Calculated properties

* delta′-NbN in P63/mmc: PET-OMAD-S (machine-learned potential) (remark: without LO-TO splitting) highest optical phonon frequency at Γ 658 cm⁻¹
* In2GaP3 in Imm2: SevenNet-0 (machine-learned potential) (remark: without LO-TO splitting) highest optical phonon frequency at Γ 349 cm⁻¹
* NiCuAl2 in P4/mmm, ε_biax = +3.6% in the (001) plane: PBE (remark: without LO-TO splitting) highest optical phonon frequency at Γ 373 cm⁻¹
* Ga2CS in P3m1: PET-OMAD-S (machine-learned potential) (remark: without LO-TO splitting) highest optical phonon frequency at Γ 615 cm⁻¹
* TaSi2 in I4/mmm: optB88-vdW (remark: without LO-TO splitting) highest optical phonon frequency at Γ 333 cm⁻¹
* TiW in Cmmm, [010], [100] shear strain component = +3.6%: PBEsol (remark: without LO-TO splitting) highest optical phonon frequency at Γ 240 cm⁻¹
* SnWO5 in Pmc2_1, [001] axis strained uniaxially by -1%: r2SCAN (remark: without LO-TO splitting) highest optical phonon frequency at Γ 1037 cm⁻¹
* hexagonal close-packed zinc, [0001] axis strained by +2%, remaining dimensions unchanged: PET-OMat-S (machine-learned potential) (remark: doubtful: it relaxed to a cell whose proportions differ from the given one's by over 8%; without LO-TO splitting) highest optical phonon frequency at Γ 153 cm⁻¹ [expt.: unstrained Zn (hcp, P63/mmc): highest zone-centre phonon = 4.57 THz (80 K, Γ3+ mode)]
* titanium aluminide (TiAl) in P-6m2, ε_biax = +0.8% in the (11-20) plane: EAM (force field) (remark: without LO-TO splitting) highest optical phonon frequency at Γ 269 cm⁻¹
* SnSi2Ge3 in P3m1, [0001] axis strained uniaxially by +1%: LDA (remark: without LO-TO splitting) highest optical phonon frequency at Γ 387 cm⁻¹
* GeSi2 in P-3m1, [1-100] axis strained uniaxially by +1.2%: GFN1-xTB (tight binding) (remark: without LO-TO splitting) highest optical phonon frequency at Γ 431 cm⁻¹
* Ti2MnFe in P4/mmm: SevenNet-l3i5 (machine-learned potential) (remark: without LO-TO splitting) highest optical phonon frequency at Γ 324 cm⁻¹
* Li2CO3 in C2/m: PBEsol (remark: without LO-TO splitting) highest optical phonon frequency at Γ 1469 cm⁻¹ [expt.: Li2CO3 (C2/c): highest zone-centre phonon = 1468 cm⁻¹ (powder, ATR infrared spectroscopy)]
* LiBaP in P-62m, ε_biax = +0.8% in the (0001) plane: MACE-MPA-0 (machine-learned potential) (remark: without LO-TO splitting) highest optical phonon frequency at Γ 256 cm⁻¹
* ordered Sc0.25In0.75N in Pm-3m, [111] axis strained uniaxially by -1.2%: PBE (remark: without LO-TO splitting) highest optical phonon frequency at Γ 478 cm⁻¹
* ordered CdS0.5Se0.5 in R-3m: vdW-DF (remark: without LO-TO splitting) highest optical phonon frequency at Γ 197 cm⁻¹
* Sr2VMnO6 in P4/mmm: CHGNet 0.3.0 (machine-learned potential) (remark: without LO-TO splitting) highest optical phonon frequency at Γ 568 cm⁻¹
* AsGaN2 in P3m1, on the lattice of InGaN2: MACE-MPA-0 (machine-learned potential) (remark: without LO-TO splitting) highest optical phonon frequency at Γ 534 cm⁻¹
* alpha-germanium telluride in R3m, [0001] axis strained by +2.4%, remaining dimensions unchanged: RPBE (remark: without LO-TO splitting) highest optical phonon frequency at Γ 155 cm⁻¹ [expt.: unstrained GeTe (R3m): highest zone-centre phonon = 123 cm⁻¹ (Raman)]
* Ta6AlSiC4 in P-6m2: MACE-MPA-0 (machine-learned potential) (remark: without LO-TO splitting) highest optical phonon frequency at Γ 579 cm⁻¹
* Mo7Ag in C2/m: EAM (force field) (remark: without LO-TO splitting) highest optical phonon frequency at Γ 276 cm⁻¹
* ordered Al2Mg0.5Zn0.5S4 in F-43m: MACE-MPA-0 (machine-learned potential) (remark: without LO-TO splitting) highest optical phonon frequency at Γ 412 cm⁻¹
* Li2NaAs in Fm-3m: PET-OMAD-S+D3(BJ) (machine-learned potential) (remark: without LO-TO splitting) highest optical phonon frequency at Γ 358 cm⁻¹
* CsCdI2Br in Pmmm, -1.2% uniaxial strain along [010]: PET-MAD-S 1.6 (machine-learned potential) (remark: without LO-TO splitting) highest optical phonon frequency at Γ 166 cm⁻¹